{"compound": "Cd3BeSe2Te2", "space_group": "Pmm2, no. 25", "method": "AM05", "volume [A^3/atom]": 28}
{"compound": "Zr4Pt7Ge6 (zirconium platinum germanide)", "space_group": "Im-3m, no. 229", "system": "pressurized to 5 GPa", "method": "PET-OMAD-S (machine-learned potential)", "volume [A^3/atom]": 16}
{"compound": "intermetallic EuNiCu2", "space_group": "R3m, no. 160", "method": "r2SCAN", "volume [A^3/atom]": 18}
{"compound": "In3GaTe4", "space_group": "Pmmm", "system": "-0.8% uniaxial strain along [010]", "method": "r2SCAN", "volume [A^3/atom]": 29}
{"compound": "Sn2Ge2SSe3", "space_group": "I4/mmm, no. 139", "system": "pressurized to 2 GPa", "method": "PBEsol", "volume [A^3/atom]": 23}
{"compound": "PbN3I", "space_group": "P21/m, no. 11", "method": "PBEsol", "volume [A^3/atom]": 20}
{"compound": "LiSc2NbO6 (lithium scandium niobium oxide)", "space_group": "P21/c, no. 14", "method": "PBEsol", "volume [A^3/atom]": 11}
{"compound": "Ba2MgWO6 (barium magnesium tungsten oxide)", "space_group": "I4/mmm, no. 139", "method": "TM", "volume [A^3/atom]": 13, "experiment": "Ba2MgWO6 (Fm-3m): volume 13.35 Å³/atom (diffraction)"}
{"compound": "intermetallic MgTaPd6", "space_group": "P4/mmm, no. 123", "method": "BLYP", "volume [A^3/atom]": 16}
{"compound": "Ru2FeNiAl4", "space_group": "P4mm", "method": "PET-OMat-S (machine-learned potential)", "volume [A^3/atom]": 13}
{"compound": "MgCdZn4O6 (magnesium cadmium zinc oxide)", "space_group": "P3, no. 143", "method": "PBEsol", "volume [A^3/atom]": 12}
{"compound": "TiO2 (titanium oxide)", "space_group": "Fd-3m, no. 227", "method": "MACE-MPA-0 (machine-learned potential)", "volume [A^3/atom]": 25, "experiment": "TiO2 (P42/mnm): volume 10.41 Å³/atom (diffraction)"}
{"compound": "HgAg2GeSOTe2", "space_group": "P1, no. 1", "system": "(001)-plane biaxial strain: -1%", "method": "r2SCAN", "remark": "doubtful: it relaxed to a cell whose proportions differ from the given one's by over 8%", "volume [A^3/atom]": 24}
{"compound": "intermetallic PdCu3Au3In5", "space_group": "P3m1, no. 156", "method": "r2SCAN", "volume [A^3/atom]": 20}
{"compound": "Pd2IrTi3Ge2Si", "space_group": "Amm2, no. 38", "method": "SevenNet-l3i5 (machine-learned potential)", "volume [A^3/atom]": 15}
{"compound": "α-Mg2V2O7", "space_group": "P21/c", "system": "-1% uniaxial strain along [010]", "method": "r2SCANh", "volume [A^3/atom]": 12, "experiment": "unstrained Mg2V2O7 (P21/c): volume 11.74 Å³/atom (diffraction)"}
{"compound": "CoNiInSb (cobalt nickel indium antimonide)", "space_group": "Pmma, no. 51", "system": "(100)-plane biaxial strain: +1.5%", "method": "LDA", "volume [A^3/atom]": 16}
{"compound": "Ag3TiF7 (silver titanium fluoride)", "space_group": "R3m, no. 160", "method": "r2SCAN", "volume [A^3/atom]": 13}
{"compound": "Ca2CdO3 (calcium cadmium oxide)", "space_group": "Immm, no. 71", "method": "HSE06", "volume [A^3/atom]": 13}
{"compound": "C5H10N2O7P2", "space_group": "P-1, no. 2", "system": "pressurized to 4 GPa", "method": "HSE06+D3", "volume [A^3/atom]": 8, "experiment": "C5H10N2O7P2 (P-1) at ambient pressure: volume 9.14 Å³/atom (298 K, diffraction)"}
{"compound": "MgZnGe (magnesium zinc germanide)", "space_group": "P63/mmc, no. 194", "method": "r2SCAN+SOC", "volume [A^3/atom]": 19}
{"compound": "Cr2MoVN4", "space_group": "P-6m2", "method": "vdW-DF2", "volume [A^3/atom]": 9}
{"compound": "ScAsO3", "space_group": "R3m, no. 160", "method": "LDA", "volume [A^3/atom]": 14}
{"compound": "MgZn6Te7 (magnesium zinc telluride)", "space_group": "R3m, no. 160", "system": "(11-20)-plane biaxial strain: +0.75%", "method": "PBEsol", "volume [A^3/atom]": 29}
{"compound": "epsilon-FeSi", "space_group": "P213", "system": "-4.5% biaxial strain in the (110) plane", "method": "r2SCAN", "volume [A^3/atom]": 10}
{"compound": "Hf3Au", "space_group": "P4/mmm", "method": "PET-OMAD-S (machine-learned potential)", "volume [A^3/atom]": 20}
{"compound": "intermetallic W3MoCu2Al10", "space_group": "P4/mmm, no. 123", "system": "(001)-plane biaxial strain: -0.5%", "method": "PET-OMat-S (machine-learned potential)", "volume [A^3/atom]": 15}
{"compound": "intermetallic WCrNi", "space_group": "Imma, no. 74", "system": "(010)-plane biaxial strain: +1%", "method": "r2SCAN", "volume [A^3/atom]": 12}
{"compound": "V5CN4", "space_group": "R-3m, no. 166", "method": "MACE-MPA-0 (machine-learned potential)", "volume [A^3/atom]": 9}
{"compound": "Mn2Ir3Ge (manganese iridium germanide)", "space_group": "P-3m1, no. 164", "system": "pressurized to 6 GPa", "method": "MS-PBEl", "volume [A^3/atom]": 13}
{"compound": "MoTa2Nb4", "space_group": "C2/m", "method": "r2SCAN", "volume [A^3/atom]": 18}
{"compound": "Al7InAs7P", "space_group": "Cm, no. 8", "system": "pressurized to 8 GPa", "method": "r2SCAN", "volume [A^3/atom]": 21}